HSE06 hybrid DFT run on Pt1 Ru6 Ta5 (0 0 1) (Immm), 12.7 Å thin film finished: density of states within about 0.2 eV of the Fermi level = 0.436 states/eV per atom
HISS run on scheelite-type calcium molybdate (1 0 1), 4.7 Å thin film finished: calculated smallest direct gap = 6.880 eV; vs observed: bulk CaMoO4 (tetragonal scheelite, I41/a): band gap = 4.5 eV (single crystal, optical absorption)
rev-vdW-DF2 run on Al1 Ge2 In1 Sr1 (P3m1), substitutional Ga impurity at the Al site, on 1 of 9 sublattice sites (remark: doubtful: it includes the strain energy of another functional's geometry) finished: substitution energy = 0.2 eV
optPBE-vdW run on Al4 Mn1, (110) surface slab, around 9 Å thick, {210} surface in the parent cubic setting finished: density of states within about 0.2 eV of the Fermi level = 0.543 states/eV per atom, spin polarisation near the Fermi level = 2.69 %, largest spin moment on one atom = 1.888 μB
SCAN run on Ge1 H12 Si1 Sr2 (R3̄m) finished: mean electron mass = 0.32 m_e
r2SCAN meta-GGA run on Au1 Ba6 Pt2 (101̄0) (P3̄1m), 20.5 Å thin film finished: work function = 2.3 eV
optB86b-vdW run on Pt1 W3 (Pm3̄n) finished: density of states within about 0.4 eV of the Fermi level = 0.884 states/eV per atom
DFT-LDA run on Al1 Ni1 Rh1 Y2 (1 0 0) (Imm2), 6.2 Å thin film finished: density of states within about 0.2 eV of the Fermi level = 0.707 states/eV per atom
HSE06 hybrid DFT run on Pt3 Sn4 (C2/m) finished: density of states within about 0.2 eV of the Fermi level = 0.252 states/eV per atom
N12 run on ilmenite nickel(II) titanate (remark: not the ground state) finished: largest spin moment on one atom = 1.475 μB; vs observed: ordered moment = 2.3 μB (for Ni, neutron diffraction)
MACE-MPA-0 (machine-learned potential) run on Mo5 V2 (C2/m) finished: lowest optical phonon at the zone centre (negative if imaginary) = 134.6 cm⁻¹
DFT-LDA run on Ir1 Ni1 Y2 (1 0 0) (P2₁/m), 10.4 Å thin film finished: work function = 2.4 eV